Computed values

Q: What does r²SCAN give for As2Cu5 in Ibam, orthorhombic?
A: The formation energy from the elements is 0.0 eV atom⁻¹.

Q: What does HSEsol give for Ag2Al2SeTe3 in C2, monoclinic?
A: The formation energy from the elements is -0.5 eV atom⁻¹.

Task: estimate the r²SCAN result for MoNi6Ti in Pmm2, orthorhombic.
Answer: formation energy from the elements -0.2 eV atom⁻¹

Q: What does r²SCAN give for HgOTm in P4/nmm, tetragonal?
A: The formation energy from the elements is -2.4 eV atom⁻¹.

Task: estimate the PBEsol result for MgNi3Si2 in Imm2, orthorhombic.
Answer: formation energy from the elements -0.5 eV atom⁻¹

Q: What does r²SCAN give for TiVW2 in Immm, orthorhombic?
A: The formation energy from the elements is 0.0 eV atom⁻¹.

Task: estimate the rev-vdW-DF2 result for HgSe2Te in C2/m, monoclinic.
Answer: formation energy from the elements -0.1 eV atom⁻¹

Task: estimate the r²SCAN result for tetragonal LaO4V in I41/amd, tetragonal.
Answer: formation energy from the elements -3.3 eV atom⁻¹

Task: estimate the HSE06+D3 result for ilmenite-type LiNbO3.
Answer: formation energy from the elements -2.6 eV atom⁻¹
Measurements on LiNbO3 (rhombohedral, R3c) find a formation enthalpy of -1342 kJ/mol (powder, 298 K, oxide melt solution calorimetry with thermochemical cycle).

Q: What does r²SCAN give for Al6C3N2 in R-3m, rhombohedral?
A: The formation energy from the elements is -0.7 eV atom⁻¹.

Task: estimate the HSE06 result for Cd2MoO7Se in P21, monoclinic.
Answer: formation energy from the elements -1.4 eV atom⁻¹

Q: What does PBE0 give for InLuO3 in Ibca, orthorhombic?
A: The formation energy from the elements is -2.6 eV atom⁻¹.

Task: estimate the r²SCAN result for Sc6Fe2In in Immm.
Answer: formation energy from the elements -0.2 eV atom⁻¹

Task: estimate the HSE06 result for AlLa4LiO8 in Cmmm, orthorhombic.
Answer: formation energy from the elements -3.3 eV atom⁻¹

Q: What does r²SCAN give for GeS2Sc4 in Pnma, orthorhombic?
A: The formation energy from the elements is -1.5 eV atom⁻¹.

Task: estimate the r²SCAN result for lacunar spinel GaS8V4 in F-43m, cubic.
Answer: formation energy from the elements -1.1 eV atom⁻¹